DFT results

ordered MgS₀.₂Se₀.₂Te₀.₆ (No. 160), -2.4% [11̄00] uniaxial strain / PBEsol / atomic volume 29.3 Å³ per atom
BaNb2O6 (Pmma) / PBEsol / harmonic average of the effective mass of holes over crystal directions 1.949 m0
In₄BNP₄ (No. 160), -3.6% [0001] uniaxial strain, lateral dimensions fixed / r2SCAN / total energy per atom referenced to zero strain 17.08 meV atom⁻¹ / uniaxial stress σ (positive in tension) -7.334 GPa
Al₄ZrTa (No. 216), with the lattice vectors of HfZrAl₄ / PBEsol / mean density of states in a window of roughly ±0.2 eV centred on EF 0.467 states/eV per atom
Bi₂In₃AgAu₃ (No. 20) / LDA / mean density of states in a window of roughly ±0.4 eV centred on EF 0.374 states/eV per atom
Co₅Mn₄ (No. 139) / HSE06 / mean density of states in a window of roughly ±0.2 eV centred on EF 0.211 states/eV per atom / spin polarization near EF -9.18 % / largest local magnetic moment (spin contribution) 3.565 μ_B
Cu₃Rh₅ (No. 65) / PBEsol+SOC / mean density of states in a window of roughly ±0.2 eV centred on EF 1.354 states/eV per atom
Hg₃S₂Te (No. 9), Cc configuration / AM05 (remark: doubtful: it includes the strain energy of another functional's geometry) / energy relative to the Imm2 ordering -0.910 meV atom⁻¹
La₂YO₄Cl (No. 123) / HSE06 (remark: doubtful) / harmonic average of the effective mass of holes over crystal directions 1.726 m0
Li₂IrAl (No. 139) / LDA / atomic volume 13.2 Å³ per atom
AlBiCl₆ (No. 148) / RS-DDH / calculated electronic band gap 4.77 eV
Cu₃Co₂ (No. 166) / r2SCAN / atomic volume 11.2 Å³ per atom
MnRbSb (No. 129) / LDA / atomic volume 27.6 Å³ per atom; vs expt.: volume = 31.60 Å³/atom (diffraction)
CuPt₁₂Re₃ (No. 123), under +3% shear between [001] and [100] / r2SCAN / mean nearest-neighbour distance 2.710 angstrom / d_min(Pt–first shell) 2.680 angstrom / longest center-to-vertex distance in the Pt coordination polyhedron 2.880 angstrom
ordered Cd₀.₂₅Hg₀.₇₅Te (No. 121) / HSE06 / calculated electronic band gap 0.30 eV
CaPS₃ (No. 148), +1.5% [11̄00] uniaxial strain / HSE06+D3 / calculated electronic band gap 3.86 eV
NiIrPt4Al8 (P2/m) / optPBE-vdW / atomic volume 15.4 Å³ per atom
Sc2Pt2Ge3 (Cmcm) / r2SCAN+rVV10 / mean density of states in a window of roughly ±0.4 eV centred on EF 0.376 states/eV per atom
SnPb₃Cd₂S₆ (No. 156) / PBEsol / θD^el 240.8 K
C₉H₇As₃ (No. 2) / HSE06+D3(BJ) / calculated minimum vertical band gap 1.350 eV
bismuth (Bi) (No. 62), pressurized to 6 GPa / optPBE-vdW (remark: doubtful) / mean density of states in a window of roughly ±0.2 eV centred on EF 0.475 states/eV per atom / mean Fermi velocity ⟨vF⟩ 11.18 10⁵ m/s
AgAl4 (R-3m) / HSE06 / atomic volume 16.5 Å³ per atom
InSn₂AgTe₄ (No. 10) / LDA / mean density of states in a window of roughly ±0.4 eV centred on EF 0.393 states/eV per atom
ordered Mg₀.₄Zn₀.₆S₀.₄Se₀.₆ (No. 44) / PBEsol / atomic volume 22.4 Å³ per atom
Pb3Nb2O8 (R-3m) / PBEsol / atomic volume 15.9 Å³ per atom
Au2RuBr6 (R-3) / optPBE-vdW / atomic volume 27.1 Å³ per atom
ZnSnS₂ (No. 156) / PBEsol+D3 / atomic volume 22.3 Å³ per atom
Ag₃Co (No. 221) / HSE06 / atomic volume 16.7 Å³ per atom
Hg₂Pb₅Se₂Te₅ (No. 160) / MACE-MPA-0 (machine-learned potential) / lowest zone-center optical phonon frequency (negative if imaginary) -26.91 cm⁻¹
MnIr (No. 123), +1.5% (001) biaxial strain, out-of-plane dimension fixed / PBEsol+SOC / total magnetic moment per atom 0.00 μB per atom
Pd₆Si (No. 123) / WC / mean density of states in a window of roughly ±0.2 eV centred on EF 0.612 states/eV per atom
V₂LaB₂ (No. 139) / PET-OMat-S (machine-learned potential) / atomic volume 15.3 Å³ per atom